First-principles data

layered perovskite Sr$_{2}$MoO$_{4}$ | PBEsol | density of states within about 0.2 eV of the Fermi level 0.359 states/eV per atom
Ni$_{2}$PdSn (space group #225), on the lattice of Ni2CuSn | PBEsol | density of states within about 0.2 eV of the Fermi level 0.539 states/eV per atom | mean Fermi velocity 6.133 10⁵ m/s | largest spin moment on one atom 0.000 μB
TiNbC$_{2}$ (space group #123) | WC | density of states within about 0.2 eV of the Fermi level 0.317 states/eV per atom | mean Fermi velocity 6.265 10⁵ m/s
WC-type molybdenum mononitride (space group #187) | PBE | density of states within about 0.2 eV of the Fermi level 0.558 states/eV per atom | mean Fermi velocity 6.152 10⁵ m/s | shear modulus (Hill average) 170.1 GPa | Young's modulus (Hill average) 438.9 GPa | elastic constant C11 604.8 GPa | elastic constant C12 174.3 GPa [experiment: MoN (P63mc): shear modulus = 190 GPa (ultrasonic sound velocities)]
TaTi3Si3Ge (space group Pm) | PW91 | density of states within about 0.2 eV of the Fermi level 0.481 states/eV per atom
Fe4CoNi (space group Amm2) | PBEsol | density of states within about 0.2 eV of the Fermi level 0.955 states/eV per atom | spin polarisation near the Fermi level -65.53 % | largest spin moment on one atom 2.711 μB
VPtS$_{2}$Se$_{2}$ (space group #10) | PBE+D3(BJ) | density of states within about 0.2 eV of the Fermi level 0.447 states/eV per atom | spin polarisation near the Fermi level 67.19 % | largest spin moment on one atom 1.238 μB
platinum (Pt) (space group #225) | PBE | density of states within about 0.2 eV of the Fermi level 1.901 states/eV per atom | mean Fermi velocity 4.000 10⁵ m/s | shear modulus (Hill average) 51.41 GPa | Young's modulus (Hill average) 144.1 GPa | elastic constant C11 284.6 GPa | elastic constant C12 222.0 GPa [experiment: shear modulus = 60.9 GPa (fcc), Young's modulus = 171 GPa (298 K, commercially pure), C11 = 347 GPa (cubic, single crystal, 298 K), C12 = 250.7 GPa (cubic, single crystal)]